Calculations on Ag2AlBiO4 (P2/m) with optB86b-vdW yield a V/N of 14.3 Å^3/atom.
Calculations on KInC$_2$O$_6$ (R$\bar{3}$) with mBJ (remark: doubtful) yield an average electron effective mass of 1.10 m0.
With mBEEF, we obtain for Co$_3$Ni (P6$_3$/mmc) (at p = 8 GPa) a density of states within about 0.2 eV of the Fermi energy of 0.492 states/eV per atom, a DOS spin polarization near E$_F$ of -48.64 % and a largest on-site spin moment of 1.812 μ_B.
With r2SCAN+D3(BJ), we obtain for C$_4$H$_{20}$B$_4$I$_2$N$_2$O$_6$ (P$\bar{1}$) (at p = 3 GPa) (remark: doubtful) a harmonic average of the effective mass of holes over crystal directions of 5.298 m0.
Calculations on ordered AlSb$_{0.5}$P$_{0.5}$ (I$\bar{4}$2d) (at p = 1 GPa) with DD-PBE0 yield a theoretical lowest direct bandgap of 1.222 eV and a median energy of optical excitations of 4.742 eV.
With mBJ, we obtain for BaMgSeSO$_8$ (R3) (at p = 2.5 GPa) a theoretical lowest direct bandgap of 6.963 eV.
With rev-vdW-DF2, we obtain for Hf3Pd2Pb3 (P-62m) a density of states within about 0.2 eV of the Fermi energy of 0.624 states/eV per atom.
Calculations on HfNb6C2N5 (Imm2) (at 8 GPa) with r²SCAN yield a density of states within about 0.4 eV of the Fermi energy of 0.392 states/eV per atom.
With LDA, we obtain for NbCu2CoAl2 (Pmma) (-1% uniaxial strain along [010]) a theoretical band gap E$_g$ of 0.00 eV.
Calculations on Lu$_8$O$_8$H$_7$F (R3m) (at p = 20 GPa) with DD-r2SCANH yield a theoretical band gap E$_g$ of 5.15 eV.
Calculations on GaB$_4$As$_3$P$_2$ (R3m) with PET-OMat-S (machine-learned potential) yield a G$_{VRH}$ of 71.88 GPa, a Young's modulus (Voigt–Reuss–Hill average) of 178.3 GPa, an elastic stiffness coefficient c$_{11}$ of 211.3 GPa, an elastic stiffness coefficient c$_{12}$ of 35.89 GPa, an elastic stiffness coefficient c$_{13}$ of 79.85 GPa and an elastic stiffness coefficient c$_{33}$ of 226.3 GPa.
With r²SCAN, we obtain for rock-salt YN a lattice parameter a of 4.896 Å, a density ρ of 5.824 g/cc and a mean nearest-neighbour (NN) spacing of 2.448 Å. Experiment gives it a = 4.877 Å (NaCl type, 296 K) and a density of 5.89 g/cm³ (X-ray density).
Calculations on V2MnRu3 (P4/mmm) with AM05+SOC (remark: not the ground state) yield a density of states within about 0.2 eV of the Fermi energy of 0.792 states/eV per atom, a largest on-site spin moment of 3.348 μ_B and a magnitude of the largest atomic orbital magnetic moment of 0.018 μ_B.
With MACE-MPA-0 (machine-learned potential), we obtain for HfZr$_2$S$_6$ (P$\bar{3}$m1) an elastic stiffness coefficient c$_{44}$ of 28.64 GPa, a Poisson's ratio (Voigt–Reuss–Hill average) of 0.219, a polycrystalline longitudinal sound velocity of 5.409 km s⁻¹, a transverse sound velocity v$_t$ of the polycrystalline aggregate of 3.245 km s⁻¹ and a Θ$_D$ (elastic) of 404.6 K.
With HSE06+D3, we obtain for CS14 (R-3m) (+1.5% biaxial strain in the (0001) plane) a theoretical band gap E$_g$ of 3.62 eV.
With GGA-PBEsol, we obtain for Ti$_2$FeIr$_2$PdAl$_2$ (P$\bar{4}$m2) a heat of formation of -0.83 eV per atom.
Calculations on Hf4ZrTiN4O6 (Cm) (at 2 GPa) with GGA-PBEsol yield a V/N of 13.3 Å^3/atom.
Calculations on Cd$_2$Zn$_4$S$_5$Te (P3) (ε$_{biax}$ = -3% in the (0001) plane) with r²SCAN yield a V/N of 21.9 Å^3/atom.
Calculations on Co$_5$Ni$_2$Ge$_4$ (P3m1) with MACE-MPA-0 (machine-learned potential) yield a B$_0$ of 163 GPa.
With SCAN, we obtain for KCdCrBr6 (P312) (+0.5% biaxial strain in the (0001) plane) a net magnetic moment μ of 0.33 μB/atom.
Calculations on Zr$_3$In$_2$Ga (P4/mmm) (under uniaxial strain of -2.25% in the [100] direction) with HSE06 yield a theoretical band gap E$_g$ of 0.00 eV.
With PET-OMat-S (machine-learned potential), we obtain for Ti$_3$Ni$_4$Ge$_4$ (Immm) a B$_0$ of 153 GPa.
Calculations on Rb$_2$SrCdP$_2$ (P$\bar{4}$m2) with r2SCAN+D4+SOC yield an average electron effective mass of 0.17 m0.
Calculations on ScVTa$_2$O$_8$ (P2) (ε$_{biax}$ = +3% in the (001) plane) with GGA-PBEsol yield a density of states within about 0.4 eV of the Fermi energy of 0.304 states/eV per atom, a DOS spin polarization near E$_F$ of 99.98 %, a largest on-site spin moment of 1.768 μ_B, an energy relative to the unstrained structure of 19.18 meV/atom and a half-trace of the in-plane stress tensor (compression negative) of 9.068 GPa.
Calculations on cubic Sc2O3 (Ia-3) with GGA-PBEsol yield a theoretical lowest direct bandgap of 3.829 eV. Measurements on it find a band gap of 6.3 eV.
Calculations on Nb$_3$Mn (P4/nmm) with HSE12 (remark: not the ground state) yield a net magnetic moment μ of 1.00 μB/atom.
With rev-vdW-DF2, we obtain for InBi$_2$Te$_4$ (R3m) (R3m-type order, 30% pairs of dissimilar atoms) a heat of formation of -0.22 eV per atom.
Calculations on antifluorite Li$_2$Se (Fm$\bar{3}$m) with GGA-PBEsol yield a V/N of 17.5 Å^3/atom. Experiment gives it a volume of 18.05 Å³/atom (diffraction).
Calculations on Na3VTe4 (R3m) with GGA-PBEsol yield a V/N of 29.3 Å^3/atom.
With r²SCAN, we obtain for rock-salt HfN (Fm-3m) a B$_0$ of 292 GPa. Experiment gives HfN (Fm-3m) a bulk modulus of 306 GPa (rock salt, from single-crystal elastic constants).
With MN15-L, we obtain for CsCl-type CoSi (Pm-3m) (spins ferromagnetic) a density of states within about 0.4 eV of the Fermi energy of 0.537 states/eV per atom, a DOS spin polarization near E$_F$ of -64.73 % and a largest on-site spin moment of 0.911 μ_B.
Calculations on Cu2SiSe3 (Cc) with HSE06 yield a theoretical band gap E$_g$ of 1.42 eV.